Computed values

compound	symmetry	system	experiment	theory	result
alpha-Sn	Fd-3m	-	C11 = 70 GPa (inelastic neutron scattering data), C12 = 29.3 GPa (gray tin), C44 = 32 GPa (inelastic neutron scattering data); Sn (I41/amd): shear modulus = 18 GPa, Young's modulus = 45 GPa (approximate)	WC	density of states N(E) averaged over approximately E_F ± 0.4 eV 0.084 states/eV per atom; modulus of rigidity (Hill average) 21.37 GPa; aggregate Young's modulus Y (VRH) 54.92 GPa; elastic constant C11 63.00 GPa; elastic constant C12 32.39 GPa; elastic constant C44 26.72 GPa
CuAu-ordered In0.5Ga0.5Sb	-	Ru at the Ga position, 1 in 8	-	SevenNet-0 (machine-learned potential)	energy of substitution 1.55 eV
RbKAl2F8	Cmmm	-	-	PBE0	calculated VBM–CBM gap 10.14 eV
Rh	Fm-3m	(311) surface, 9.1 Å film	-	PBEsol	surface energy per unit area 2.88 J m⁻²
AgBiTeCl2	Cmcm	-	-	PBEsol	ΔE_f -0.52 eV atom⁻¹
Hf2Ti2VN5	I4mm	C at the N position (next to 4 Hf and 2 Ti), 10% C	-	PBEsol	density of states N(E) averaged over approximately E_F ± 0.4 eV 0.504 states/eV per atom
ordered TiGe0.5Si1.5	C2	-	-	PBEsol	density of states N(E) averaged over approximately E_F ± 0.2 eV 0.372 states/eV per atom
Hf4PdCd(100) surface	C2/m	11.8 Å film	-	PBE	surface energy per unit area 2.65 J m⁻²